DFT results

- YRh4Ge6 in I-42m, tetragonal: DFT (LDA) volume 17 Å³/atom
- HeLu2Hf2O7 in Fd-3m, cubic: DFT-r2SCAN volume 12 Å³/atom
- ZnBeGe2N4 in I-4, tetragonal: MS2 volume 10 Å³/atom
- Fe2P-type Pt2Ge, spin-unpolarized: DFT-r2SCAN volume 15 Å³/atom
- Li2ZnSnS4 in Pc, monoclinic: r2SCAN+rVV10 volume 21 Å³/atom
- FeIn3Al8Sb12 in P1: r2SCAN+rVV10 volume 30 Å³/atom
- NiAs-type VP in P63/mmc: optB86b-vdW volume 13 Å³/atom [measured: volume = 13.62 Å³/atom (diffraction)]
- V2P3O10 in P21/m, monoclinic: r2SCAN+rVV10 volume 11 Å³/atom
- FeTi5Nb18O36 in P3: r2SCAN+U volume 13 Å³/atom
- Na2CrF4 in P21/c: DFT-HSE06 volume 13 Å³/atom [measured: volume = 12.92 Å³/atom (diffraction)]
- GdCuSb2 in P4/nmm, tetragonal: DFT-r2SCAN volume 23 Å³/atom
- Mg16Sn16BiAs16P15 in C2: HSEsol volume 26 Å³/atom